First-principles data

1. Ti2WSi2Ge4 (C2, No. 5), under uniaxial strain of +1.6% in the [010] direction: DFT-r2SCAN volume 15 Å³ per atom
2. VCoSi (vanadium cobalt silicide) (Pnma, No. 62), -1.5% (001) biaxial strain: PET-OMAD-S (machine-learned potential) volume 11 Å³ per atom [measured: unstrained VCoSi (Pnma): volume = 12.23 Å³/atom (293 K, diffraction)]
3. WTiSe2Te2 (P-6m2): r²SCAN+D3(BJ) volume 24 Å³ per atom
4. intermetallic La2CdPb (Amm2, No. 38): DFT-PBE volume 33 Å³ per atom